First-principles data

- TiCoPtRu in No. 47: DFT (PBE) average volume per atom 13.7 A^3/atom
- TlGeVO5 in No. 15: PBE+U average volume per atom 13.0 A^3/atom
- InGaZnO4 in No. 160, uniaxially strained by -3% along [0001]: DFT-LDA average volume per atom 11.2 A^3/atom
- Ni3Fe in No. 139: DFT (PBE) average volume per atom 11.1 A^3/atom [experiment: Ni3Fe (Pm-3m): volume 11.14 Å³/atom (diffraction)]
- MnPd in No. 221: DFT-LDA average volume per atom 13.5 A^3/atom [experiment: volume 15.63 Å³/atom (diffraction)]
- Li2ZnO2 in No. 164: rigid-ion Morse (force field) average volume per atom 8.5 A^3/atom
- Pb2SiGeN4 in No. 156, ε_biax = +1% in the (0001) plane: PET-OMat-S+D3(BJ) (machine-learned potential) average volume per atom 15.9 A^3/atom
- InGaO3 in No. 148, ε_biax = +1% in the (0001) plane: DFT (PBEsol) average volume per atom 11.3 A^3/atom [experiment: unstrained InGaO3 (P63/mmc): volume 11.42 Å³/atom (diffraction)]
- Sc2GaN3 in P-3m1: DFT-LDA average volume per atom 10.3 A^3/atom
- SnSiGe2 in No. 156: MACE-MPA-0 (machine-learned potential) average volume per atom 25.2 A^3/atom
- FeSi-type RuGe: DFT (PBEsol) average volume per atom 14.1 A^3/atom
- Pb2BiTaO6 in No. 148: r2SCAN meta-GGA average volume per atom 15.1 A^3/atom